{"compound": "triclinic iron(II) pyrophosphate (Fe2P2O7)", "space_group": "P-1", "method": "r2SCAN+U", "net magnetic moment μ [Bohr magnetons per atom]": 0.00}
{"compound": "trigonal CsInSn3Se2S6", "space_group": "P-3m1", "method": "HSE06", "calculated electronic band gap [eV]": 2.02}
{"compound": "monoclinic Pr2Tm3Ru2", "space_group": "C2/c", "method": "r²SCAN", "mass density [g/cm³]": 9.02, "N(EF) [per eV per atom]": 0.861}
{"compound": "monoclinic Eu2Te4O11", "space_group": "C2/c", "method": "r²SCAN", "remark": "the magnetic order is undecided", "maximum on-site magnetic moment [Bohr magnetons]": 5.97, "net magnetization [T]": 0.55, "energy advantage of parallel spin alignment over the best alternative arrangement [meV per magnetic atom]": 0.0}
{"compound": "trigonal Ga4Sb3Se4", "space_group": "P312", "method": "HSE06", "calculated electronic band gap [eV]": 1.01}
{"compound": "rhombohedral YWN3", "space_group": "R3c", "system": "ion: Cu, by: interstitial, directions: 1", "method": "a search for hops corrected in HSE06 (with a learned potential, which alone relaxed some or all structures)", "HSE06-calculated migration energy Em of Cu_i along the easiest route [eV]": 0.89}
{"compound": "Ta3Ru", "space_group": "P4/nmm", "method": "r²SCAN", "mass density [g/cm³]": 15.91, "energy relative to competing phases [meV/atom]": 16, "cohesion energy [eV/atom]": 7.84, "N(EF) [per eV per atom]": 0.43}
{"compound": "YAlO3", "space_group": "P63cm", "method": "r²SCAN", "mean atomic volume [Å3/atom]": 11.7, "experiment": "YAlO3 (P63/mmc): volume = 12.34 Å³/atom (diffraction)"}
{"compound": "tetragonal V6CrHg2", "space_group": "I4/mmm", "method": "r²SCAN", "shear modulus [GPa]": 26, "E-modulus [GPa]": 73}
{"compound": "rhombohedral CsY3Bi2Se2", "space_group": "R-3m", "method": "r2SCAN+rVV10", "E_f [eV/atom]": -1.57}
{"compound": "orthorhombic ordered TlCd1.5Zn0.5O5B", "space_group": "Pbam", "method": "r²SCAN", "net magnetic moment μ [Bohr magnetons per atom]": 0.00}
{"compound": "tetragonal ordered Ge0.5Si0.5Se2", "space_group": "I-4", "method": "r2SCAN+rVV10", "shear modulus [GPa]": 16, "E-modulus [GPa]": 40}
{"compound": "Fe3Si", "space_group": "I4/mmm", "method": "r²SCAN", "mean atomic volume [Å3/atom]": 11.5, "experiment": "Fe3Si (Fm-3m): volume = 11.34 Å³/atom (diffraction)"}
{"compound": "trigonal ThNi7", "space_group": "P-3m1", "method": "r²SCAN", "shear modulus [GPa]": 75, "E-modulus [GPa]": 196}
{"compound": "orthorhombic Ta2TcB2", "space_group": "Pnnm", "system": "(221) face", "method": "RPBE", "remark": "on (221), next to Ta and Tc", "dissociation barrier of adsorbed N2 (RPBE) [eV]": 0.40, "RPBE dissociative adsorption energy of N2 (adjacent fragments) [eV]": -2.61}
{"compound": "monoclinic Mn2CrSbO6", "space_group": "P2_1", "system": "(10-2) face", "method": "r2SCAN+U", "valence band maximum below the vacuum level [eV]": 5.81}
{"compound": "rhombohedral Cs2La2GeTe2", "space_group": "R-3m", "method": "vdW-DF-cx", "mean atomic volume [Å3/atom]": 44.4}
{"compound": "hexagonal YFe3Si2", "space_group": "P6/mmm", "system": "(30-31) face", "method": "r²SCAN", "work function [eV]": 3.74}
{"compound": "ScTaFe4", "space_group": "P-6m2", "system": "(11-22) surface", "method": "r²SCAN", "surface energy σ [J m-2]": 2.48}
{"compound": "rhombohedral NaSc6OsBr12", "space_group": "R-3", "method": "r²SCAN", "mass density [g/cm³]": 4.28, "energy relative to competing phases [meV/atom]": 23, "cohesion energy [eV/atom]": 4.18}
{"compound": "monoclinic aluminium titanate (Al2TiO5)", "space_group": "Cc", "method": "r²SCAN", "mean atomic volume [Å3/atom]": 9.3}
{"compound": "orthorhombic Cu2HgSnTe4", "space_group": "Pnma", "method": "r2SCAN+rVV10", "⟨γ⟩_Wulff [J m-2]": 0.34, "fraction of the Wulff shape covered by the predominant {hkl} family [%]": 38, "flatness of the minimum-surface-energy crystal shape": 1.12, "elongation of the Wulff polyhedron": 1.1, "formation energy at a particle size of 5 nm [eV/atom]": -0.048}
{"compound": "moissanite-6H (silicon carbide)", "method": "r2SCAN (on a learned potential's structures, which DFT didn't relax again where its forces were small, with any size correction from that potential's own relaxations)", "copper interstitial migration energy along the most favorable pathway [eV]": 1.67}
{"compound": "cubic ordered In0.75Al1.25O3", "space_group": "Ia-3d", "method": "HSE06", "calculated direct band gap [eV]": 4.29}